Simulation summary

formula, space group, theory, remark, highest zone-center phonon frequency [cm⁻¹], measured
Ba4SrO5, R-3m, r2SCANh, without LO-TO splitting, 421, -
Cu2MnSiS4, No. 82, r²SCAN, without LO-TO splitting, 488, -
Cd3ZnTe4, No. 215, HSEsol, without LO-TO splitting, 168, -
scheelite-type SrMoO4, -, r²SCAN, without LO-TO splitting, 902, "highest zone-centre phonon 887 cm⁻¹ (powder, Raman)"
BaTiOF4, No. 29, HSE, without LO-TO splitting, 919, -
Cu2GeTeS2, No. 44, r²SCAN, without LO-TO splitting, 369, -
defect chalcopyrite ZnIn2Te4, -, r2SCAN+rVV10, without LO-TO splitting, 182, highest zone-centre phonon 171 cm⁻¹ (far-infrared reflectivity)
BZT (Ba3ZnTa2O9), -, r²SCAN, without LO-TO splitting, 811, "highest zone-centre phonon 806 cm⁻¹ (polycrystal, Raman)"
Al2Te2O5(TeO3)2, No. 1, HSE, without LO-TO splitting, 927, -
Cu3SbS3, No. 19, r2SCAN+rVV10, without LO-TO splitting, 351, -
aluminate sodalite Ca4Al6O12Te, -, r2SCANh, without LO-TO splitting, 924, -
calcite-type ScBO3, -, r2SCANh, without LO-TO splitting, 1253, -
Ni5ZrO4(BO3)2, No. 26, r2SCAN+U, without LO-TO splitting, 1327, -
KCaSiO3(OH), P21, r2SCANh, without LO-TO splitting, 2796, -
Mn2VO5, Pnma, r2SCAN+U, without LO-TO splitting, 926, -
lime (CaO), -, r2SCAN0, without LO-TO splitting, 297, highest zone-centre phonon 311 cm⁻¹
Na2ZnGeO4, Pc, r²SCAN, without LO-TO splitting, 776, -
ScInS3, I41/amd, r²SCAN, without LO-TO splitting, 377, -
CaHgSi2P4, No. 82, r2SCANh, without LO-TO splitting, 505, -
ZnInGaO4, No. 160, r2SCANh, without LO-TO splitting, 662, -
Hf2ZrGeO8, I-42m, PBE0, without LO-TO splitting, 780, -
Th2N2Te, No. 139, r2SCANh, without LO-TO splitting, 545, -
Ag3PS4, No. 31, r²SCAN, without LO-TO splitting, 535, -
Ba4Ta2O9, No. 15, HSE, without LO-TO splitting, 833, -